crystal	symmetry	system	functional	remark	result	observed
AlLaN3Sc	No. 107	-	GGA-PBE	-	ρ_calc 5.195 g cm⁻³; mean nearest-neighbour distance 2.034 Å; unit-cell parameter a 3.307 Å; c-axis lattice parameter 14.78 Å; mean bond length between the La site and its 6 nearest neighbours 2.497 Å	-
fluorite cadmium difluoride	No. 225	(001) plane strained biaxially by -2.4%	GGA-PBEsol	-	ρ_calc 6.589 g cm⁻³; mean nearest-neighbour distance 2.310 Å; minimum first-shell distance around Cd 2.310 Å; longest Cd–X distance (X = first-shell neighbor) 2.310 Å; strain perpendicular to the (001) plane 1.997 %	unstrained CdF2 (Fm-3m): density = 6.33 g/cm³ (298 K)
S2SeZn3	No. 156	P3m1 ordering, 17% unlike pairs	r²SCAN	-	ρ_calc 4.557 g cm⁻³; mean nearest-neighbour distance 2.358 Å; unit-cell parameter a 3.869 Å; c-axis lattice parameter 19.07 Å	-
hcp zirconium	-	-	GGA-PBE	-	ρ_calc 6.473 g cm⁻³; unit-cell parameter a 3.228 Å; c-axis lattice parameter 5.186 Å	density = 6.49 g/cm³ (hcp, 298 K), a = 3.231 Å (α, hP2)
lead zirconate titanate 50/50	No. 123	-	GGA-PBE	-	ρ_calc 7.957 g cm⁻³; mean nearest-neighbour distance 2.173 Å; unit-cell parameter a 5.746 Å; c-axis lattice parameter 4.106 Å; mean bond length between the Zr site and its 6 nearest neighbours 2.083 Å	-
GaIn3P4	No. 215	uniaxial strain ∥ [110]: -2.4%	GGA-PBEsol	-	ρ_calc 4.713 g cm⁻³; mean nearest-neighbour distance 2.431 Å; minimum first-shell distance around P 2.370 Å; longest P–X distance (X = first-shell neighbor) 2.533 Å; average transverse strain 0.645 %	-
AlW	No. 187	-	GGA-PBE	-	ρ_calc 11.18 g cm⁻³; mean nearest-neighbour distance 2.768 Å; unit-cell parameter a 2.851 Å; c-axis lattice parameter 4.450 Å; mean bond length between the W site and its 12 nearest neighbours 2.809 Å	-
NiCo2S4	C2/m	-	GGA-PBE	-	ρ_calc 5.111 g cm⁻³; mean nearest-neighbour distance 2.247 Å; unit-cell parameter a 11.60 Å; unit cell dimension b 3.357 Å; c-axis lattice parameter 5.794 Å; conventional-cell β 118.6 °	-
TaW	No. 166	-	GGA-PBEsol	-	ρ_calc 17.75 g cm⁻³; mean nearest-neighbour distance 2.817 Å; unit-cell parameter a 2.817 Å; c-axis lattice parameter 14.90 Å; minimum distance from W to any other atom 2.817 Å	-
Zr4HfS10	Immm	-	r²SCAN	-	ρ_calc 4.704 g cm⁻³; mean nearest-neighbour distance 2.699 Å; unit-cell parameter a 4.427 Å; unit cell dimension b 6.249 Å; c-axis lattice parameter 22.05 Å; mean bond length between the S site and its 4 nearest neighbours 2.706 Å	-
AuCuO4	Amm2	-	GGA-PBEsol	-	ρ_calc 8.217 g cm⁻³; mean nearest-neighbour distance 1.940 Å; unit-cell parameter a 4.467 Å; unit cell dimension b 2.946 Å; c-axis lattice parameter 9.966 Å; mean bond length between the Au site and its 6 nearest neighbours 2.100 Å	-
lithium hexafluoroarsenate(V)	No. 148	(0001) plane strained biaxially by -0.8%	r²SCAN	doubtful: the pseudopotential, basis or grid may have caused an error	ρ_calc 3.661 g cm⁻³	-
Cs2I6InK	No. 225	(001) plane strained biaxially by -1.2%	r²SCAN	-	ρ_calc 4.098 g cm⁻³; mean nearest-neighbour distance 3.237 Å; minimum first-shell distance around K 3.278 Å; longest K–X distance (X = first-shell neighbor) 3.343 Å; strain perpendicular to the (001) plane 0.451 %	-
C15 Laves phase BaPd2	No. 227	-	GGA-PBEsol	-	ρ_calc 9.437 g cm⁻³; mean nearest-neighbour distance 2.954 Å; unit-cell parameter a 7.899 Å; mean bond length between the Pd site and its 6 nearest neighbours 2.793 Å	a = 7.953 Å (powder)
Cl5F3Mg4	No. 215	-	r²SCAN	-	ρ_calc 2.714 g cm⁻³; mean nearest-neighbour distance 2.524 Å; unit-cell parameter a 5.875 Å; mean bond length between the Mg site and its 8 nearest neighbours 2.545 Å	-
AgInCl4	R-3m	-	PBE+D3(BJ)	-	ρ_calc 4.304 g cm⁻³; mean nearest-neighbour distance 2.472 Å; unit-cell parameter a 5.106 Å; c-axis lattice parameter 18.69 Å; mean bond length between the Ag site and its 2 nearest neighbours 2.588 Å	-
Ba2ZrTiO6	Fm-3m	-	GGA-PBE	-	ρ_calc 6.006 g cm⁻³; mean nearest-neighbour distance 2.202 Å; unit-cell parameter a 8.261 Å; minimum distance from Ti to any other atom 2.008 Å	-
GaNbO4	P2/m	-	PBE+D3(BJ)	-	ρ_calc 5.016 g cm⁻³; mean nearest-neighbour distance 1.992 Å; unit-cell parameter a 4.608 Å; unit cell dimension b 3.032 Å; c-axis lattice parameter 5.375 Å; conventional-cell β 92.74 °	-
tellurium	No. 152	-	rVV10	-	ρ_calc 5.962 g cm⁻³; mean nearest-neighbour distance 2.929 Å; unit-cell parameter a 4.520 Å; c-axis lattice parameter 6.025 Å; minimum distance from Te to any other atom 2.929 Å	density = 6.24 g/cm³ (hexagonal-rhombohedral, 293 K), a = 4.457, c = 5.927 Å (trigonal (A8))
Al2MnNi	No. 123	-	GGA-PBE	-	ρ_calc 5.527 g cm⁻³; mean nearest-neighbour distance 2.526 Å; unit-cell parameter a 2.801 Å; c-axis lattice parameter 6.417 Å; mean bond length between the Ni site and its 12 nearest neighbours 2.602 Å	-
InNbS4	No. 166	under 20 GPa	GGA-PBEsol	-	ρ_calc 5.999 g cm⁻³; mean nearest-neighbour distance 2.462 Å; minimum first-shell distance around In 2.616 Å; longest In–X distance (X = first-shell neighbor) 2.616 Å; volumetric strain -21.65 %	-
H8Li3N4Tl	No. 82	-	GGA-PBEsol	-	ρ_calc 2.915 g cm⁻³; mean nearest-neighbour distance 1.337 Å; unit-cell parameter a 5.019 Å; c-axis lattice parameter 13.09 Å; mean bond length between the Tl site and its 14 nearest neighbours 2.930 Å	-
Au2InPd	No. 156	-	GGA-PBEsol	-	ρ_calc 14.52 g cm⁻³; mean nearest-neighbour distance 2.755 Å; unit-cell parameter a 3.065 Å; c-axis lattice parameter 8.651 Å; mean bond length between the Pd site and its 12 nearest neighbours 2.903 Å	-
tungsten(VI) sulfide	No. 113	-	GGA-PBE	-	ρ_calc 3.026 g cm⁻³; mean nearest-neighbour distance 2.178 Å; c-axis lattice parameter 3.811 Å; minimum distance from W to any other atom 2.130 Å	-